Calculated properties

PET-OMat-S (machine-learned potential) run on alpha-GaN finished: elastic constant C44 = 101.4 GPa, Poisson's ratio (Hill average) = 0.222, Vickers hardness (empirical estimate) = 17.60 GPa, longitudinal speed of sound in a polycrystal = 7.429 km/s, transverse speed of sound in a polycrystal = 4.440 km/s, elastic Debye temperature = 643.4 K [observed: C44 = 105 GPa (single crystal, 300 K), Poisson's ratio = 0.183 (298 K), microindentation hardness = 10.2 GPa (wurtzite), longitudinal speed of sound = 8 km/s (wurtzite), transverse speed of sound = 4.44 km/s (from the single-crystal elastic constants), Debye temperature = 600 K (298 K)]
PET-OMat-S (machine-learned potential) run on zirconium molybdenum nitride (ZrMoN2) (P-3m1, #164) finished: elastic constant C44 = 183.0 GPa
PET-OMat-S (machine-learned potential) run on CdTi2SiO6 (P-3m1, #164) finished: elastic constant C44 = 65.96 GPa
MACE-MPA-0 (machine-learned potential) run on intermetallic Fe2CoPd (P4/mmm, #123) finished: elastic constant C44 = 110.5 GPa, Poisson's ratio (Hill average) = 0.315, longitudinal speed of sound in a polycrystal = 5.545 km/s, transverse speed of sound in a polycrystal = 2.882 km/s, elastic Debye temperature = 409.7 K
PET-OMAD-S (machine-learned potential) run on cadmium zinc sulfide (Cd2ZnS3) (P3m1, #156) finished: elastic constant C44 = 17.80 GPa, Poisson's ratio (Hill average) = 0.352, longitudinal speed of sound in a polycrystal = 4.420 km/s, transverse speed of sound in a polycrystal = 2.111 km/s, elastic Debye temperature = 249.1 K
SevenNet-0 (machine-learned potential) run on intermetallic Fe2PtNi (P3m1, #156) finished: elastic constant C44 = 43.25 GPa, Poisson's ratio (Hill average) = 0.411, longitudinal speed of sound in a polycrystal = 4.924 km/s, transverse speed of sound in a polycrystal = 1.909 km/s, elastic Debye temperature = 279.1 K
MACE-MPA-0+D3(BJ) (machine-learned potential) run on ZrSiS (P4/nmm, #129) finished: elastic constant C44 = 110.5 GPa, Poisson's ratio (Hill average) = 0.216, longitudinal speed of sound in a polycrystal = 7.783 km/s, transverse speed of sound in a polycrystal = 4.683 km/s, elastic Debye temperature = 608.2 K
MACE-MPA-0 (machine-learned potential) run on Ga2Al3As3Sb2 (R3m, #160) finished: elastic constant C44 = 24.79 GPa
RPBE run on rock-salt YS (Fm-3m) finished: elastic constant C44 = 21.94 GPa, Poisson's ratio (Hill average) = 0.297, longitudinal speed of sound in a polycrystal = 5.532 km/s, transverse speed of sound in a polycrystal = 2.971 km/s, elastic Debye temperature = 354.5 K [observed: C44 = 30 GPa, Poisson's ratio = 0.284 (NaCl type, polycrystal), longitudinal speed of sound = 5794 m/s (NaCl type, polycrystal), transverse speed of sound = 3181 m/s (NaCl type, polycrystal), Debye temperature = 370 K (from elastic constants, calculated from measured sound velocities, sound velocity)]
PBEsol run on Li3Cd (Fm-3m) finished: elastic constant C44 = 21.13 GPa, Poisson's ratio (Hill average) = 0.334
PET-OMat-S+D3(BJ) (machine-learned potential) run on V2Sn2S7Se (P3m1, #156) finished: elastic constant C44 = 11.32 GPa
r²SCAN run on rocksalt ZrN (Fm-3m, #225) finished: elastic constant C44 = 124.7 GPa, Poisson's ratio (Hill average) = 0.251, longitudinal speed of sound in a polycrystal = 8.096 km/s, transverse speed of sound in a polycrystal = 4.667 km/s, elastic Debye temperature = 672.5 K [observed: C44 = 138 GPa (295 K, neutron scattering), Poisson's ratio = 0.25, Debye temperature = 515 K (B1, calorimetric, computed per mole of metal atoms only, low-temperature specific heat)]
MACE-MPA-0 (machine-learned potential) run on tungsten zirconium carbide (WZrC2) (P3m1, #156) finished: elastic constant C44 = 60.36 GPa
PET-MAD-S 1.6 (machine-learned potential) run on HfNb3N4 (R-3m) finished: elastic constant C44 = 163.6 GPa
PET-OMat-S (machine-learned potential) run on TiTaC (P3m1) finished: elastic constant C44 = 53.60 GPa, Poisson's ratio (Hill average) = 0.302, longitudinal speed of sound in a polycrystal = 5.461 km/s, transverse speed of sound in a polycrystal = 2.909 km/s, elastic Debye temperature = 405.9 K
PET-OMat-S (machine-learned potential) run on intermetallic Fe6AgSn4 (R-3m, #166) finished: elastic constant C44 = 9.56 GPa
PET-OMat-S (machine-learned potential) run on Ba2CrVS6 (P-3m1) finished: elastic constant C44 = 3.08 GPa, Poisson's ratio (Hill average) = 0.388
optB88-vdW run on intermetallic AgZn (Pm-3m, #221), at the lattice parameters of HfZn finished: elastic constant C44 = 29.20 GPa, Poisson's ratio (Hill average) = 0.398 [observed: unstrained AgZn (Pm-3m): C44 = 54.8 GPa (ultrasonic pulse-echo data of Matsuo 1980)]
GFN1-xTB (tight binding) run on tin sulfide (Sn6S) (P-31c, #163) finished: elastic constant C44 = 36.20 GPa
MACE-MPA-0 (machine-learned potential) run on Pt6AgIn (P4/mmm) finished: elastic constant C44 = 76.80 GPa, Poisson's ratio (Hill average) = 0.363, longitudinal speed of sound in a polycrystal = 3.785 km/s, transverse speed of sound in a polycrystal = 1.754 km/s, elastic Debye temperature = 232.1 K
MACE-MPA-0 (machine-learned potential) run on titanium oxide (TiO2) (P3221, #154) finished: elastic constant C44 = 15.68 GPa, Poisson's ratio (Hill average) = 0.300, longitudinal speed of sound in a polycrystal = 4.975 km/s, transverse speed of sound in a polycrystal = 2.660 km/s, elastic Debye temperature = 327.4 K [observed: TiO2 (phase not stated): transverse speed of sound = 5.15 km/s (isotropic average); TiO2 (rutile, P42/mnm): Poisson's ratio = 0.29 (isotropic polycrystalline average), longitudinal speed of sound = 9.2 km/s (polycrystal), Debye temperature = 726 K (derived from elastic constants)]
PBE run on Ge2SSe (R-3m) finished: elastic constant C44 = 63.33 GPa, Poisson's ratio (Hill average) = 0.198, longitudinal speed of sound in a polycrystal = 4.976 km/s, transverse speed of sound in a polycrystal = 3.055 km/s, elastic Debye temperature = 362.6 K
PET-OMat-S (machine-learned potential) run on silver gadolinium germanide (AgGd2Ge2) (P4/mbm, #127) finished: elastic constant C44 = 58.38 GPa, Poisson's ratio (Hill average) = 0.268, longitudinal speed of sound in a polycrystal = 3.783 km/s, transverse speed of sound in a polycrystal = 2.130 km/s, elastic Debye temperature = 249.7 K
r²SCAN run on CsCl-type CaHg finished: elastic constant C44 = 30.79 GPa, Poisson's ratio (Hill average) = 0.263, longitudinal speed of sound in a polycrystal = 3.131 km/s, transverse speed of sound in a polycrystal = 1.776 km/s, elastic Debye temperature = 197.1 K
PBEsol run on cadmium mercury telluride (CdHgTe2) (P-4m2, #115) finished: elastic constant C44 = 19.64 GPa, Poisson's ratio (Hill average) = 0.352, longitudinal speed of sound in a polycrystal = 2.974 km/s, transverse speed of sound in a polycrystal = 1.420 km/s, elastic Debye temperature = 145.9 K
SevenNet-0 (machine-learned potential) run on scandium aluminum oxide (ScAl3O6) (R3, #146) finished: elastic constant C44 = 104.3 GPa, Poisson's ratio (Hill average) = 0.277, longitudinal speed of sound in a polycrystal = 9.414 km/s, transverse speed of sound in a polycrystal = 5.232 km/s, elastic Debye temperature = 820.5 K
MACE-MPA-0 (machine-learned potential) run on Cs3Cl2I (P-6m2) finished: elastic constant C44 = 4.38 GPa
r²SCAN run on B2 ScPt finished: elastic constant C44 = 55.34 GPa, Poisson's ratio (Hill average) = 0.366, longitudinal speed of sound in a polycrystal = 4.347 km/s, transverse speed of sound in a polycrystal = 1.998 km/s, elastic Debye temperature = 256.9 K [observed: Debye temperature = 227 K (CsCl type, calorimetric, extrapolated to 0 K)]
SevenNet-0 (machine-learned potential) run on Mg6CdSn (P4/mmm) finished: elastic constant C44 = 4.87 GPa, Poisson's ratio (Hill average) = 0.418, longitudinal speed of sound in a polycrystal = 3.712 km/s, transverse speed of sound in a polycrystal = 1.396 km/s, elastic Debye temperature = 167.2 K
PBEsol run on intermetallic Li2NaPb (Fm-3m, #225) finished: elastic constant C44 = 23.77 GPa, Poisson's ratio (Hill average) = 0.224, longitudinal speed of sound in a polycrystal = 3.059 km/s, transverse speed of sound in a polycrystal = 1.824 km/s, elastic Debye temperature = 218.1 K
PET-OMAD-S (machine-learned potential) run on InPS4 (I-4, #82) finished: elastic constant C44 = 17.79 GPa, Poisson's ratio (Hill average) = 0.257, longitudinal speed of sound in a polycrystal = 3.286 km/s, transverse speed of sound in a polycrystal = 1.879 km/s, elastic Debye temperature = 215.6 K [observed: C44 = 22.8 GPa (Brillouin scattering)]
r²SCAN run on TaTe4 (P4/mcc) finished: elastic constant C44 = 14.55 GPa, Poisson's ratio (Hill average) = 0.243, longitudinal speed of sound in a polycrystal = 3.037 km/s, transverse speed of sound in a polycrystal = 1.769 km/s, elastic Debye temperature = 187.7 K